Calculated properties

tetragonal IrCo2Pd2 (P4/n) by PBEsol+DMFT → highest long-lived on-site d-electron moment in the paramagnetic (PM) phase 0.970 Bohr magnetons, largest instantaneous d-shell magnetic moment 1.715 Bohr magnetons, quasi-particle mass in units of the bare band mass 2.158
rhombohedral Sc3SbSTe5 (R3m) by r2SCAN+D3(BJ) (remark: doubtful: the result may have an error that comes from the set-up or the analysis) → first-shell ⟨d⟩ at the Sc site 2.848 Å
monoclinic Ag7Cu (C2/m) by HSE → formation enthalpy 0.03 eV per atom
Ta3Rh3Cu4 (P3m1) by MACE-MPA-0 (machine-learned potential) → compression modulus 161 GPa
cubic chromium metal (Fm-3m) by ADP (force field) → atomic volume 13.4 Å³/atom [experiment: volume 12.46 Å³/atom (diffraction)]
cubic Mg2Y6N (Fm-3m), (001)-plane biaxial strain: -0.8% by GGA-PBEsol → atomic volume 25.5 Å³/atom
triclinic C8H6O4 (P-1), P = 1 GPa by PET-OMAD-S+D3(BJ) (machine-learned potential) (remark: without LO-TO splitting) → ω_max(Γ) 3144 cm⁻¹
monoclinic C8H10S4 (P2_1) by r2SCAN-L (remark: doubtful: it includes the strain energy of another functional's geometry) → formation enthalpy -0.09 eV per atom